Computed values

Formula, Space group, Case, experiment, Method, Mean atomic volume [Å³/atom]
O3-type NaRuO₂, -, -, volume = 10.84 Å³/atom (diffraction), GGA-PBE, 11
TaNb3P4, C2/m, -, -, GGA-PBEsol, 16
InSc₂AlSe₆, #146, -, -, MACE-MPA-0 (machine-learned potential), 24
CuTlSe2, I-42d, -2.25% biaxial strain in the (110) plane, unstrained CuTlSe2 (I-42d): volume = 24.81 Å³/atom (diffraction), DFT-LDA, 24
Cd₇S₆Se, #160, -, -, DFT-LDA, 25
RbN₂, #139, -, -, r²SCAN, 21
SiO₂, #20, -, volume = 15.08 Å³/atom (diffraction), WC, 16
In₂NAs, #115, -, -, revPBE+D3(BJ), 21
HfZr₃O₈, #166, -, -, GGA-PBEsol, 11
In₅AsSb₄, #160, -, -, DFT-LDA, 32
HfMoFe₂Sb₂, #160, "biaxial ε_∥ = +0.5%, (0001) plane", -, GGA-PBEsol, 17
AuGaBr₄, #65, -, -, PBE+D3(BJ), 28
TaW, #65, "biaxial ε_∥ = +2.4%, (001) plane", -, PET-OMat-S (machine-learned potential), 17
TiTaSiGe, Pmmn, -, -, MACE-MPA-0 (machine-learned potential), 16
Ba₂ZrNbO₆, #225, -, -, GGA-PBE, 15
CuMnO₂, #2, "biaxial ε_∥ = -1.2%, (100) plane", unstrained CuMnO2 (C2/m): volume = 11.38 Å³/atom (diffraction), vdW-DF-cx, 11
MgZn₂S₃, #156, -, -, MACE-MPA-0 (machine-learned potential), 21
Zn₂Cd₂SSeTe₂, #25, -, -, r²SCAN, 28
CuAu-ordered Ga₂PAs, -, -, -, DFT-LDA, 21
Ba2Sb2O5, P21/c, -, -, CHGNet 0.3.0 (machine-learned potential), 19
WReS₂Se₂, #187, pressurized to 2 GPa, -, optB88-vdW, 19
Hf₃Zr₂N₅, #71, -, -, GGA-PBEsol, 12
Ga₄Se₃S, #156, "biaxial ε_∥ = -1.5%, (0001) plane", -, rev-vdW-DF2, 24
Li4MgZnSiGeO8, Pm, at 6 GPa, -, rigid-ion Morse (force field), 10
TaNb₅P₆, #174, -, -, GGA-PBEsol, 18
CuPt-ordered InGaP₂, #160, -, -, GGA-PBE, 24
InAl₃P₄, #160, "biaxial ε_∥ = +0.75%, (10-10) plane", -, GFN1-xTB (tight binding), 23
Cu₂NCl, #156, -, -, PET-OMat-S (machine-learned potential), 15
Sr2BiTaO6, R-3, -, -, GGA-PBEsol, 15
Mg₂Zn₂S₃Se, #156, "biaxial ε_∥ = +1.6%, (0001) plane", -, GGA-PBEsol, 22
C14 TiMn₂, -, -, volume = 13.38 Å³/atom (diffraction), MACE-MPA-0 (machine-learned potential), 13
cubic perovskite BaNbO₃, #221, -, volume = 13.18 Å³/atom (diffraction), GGA-PBE, 14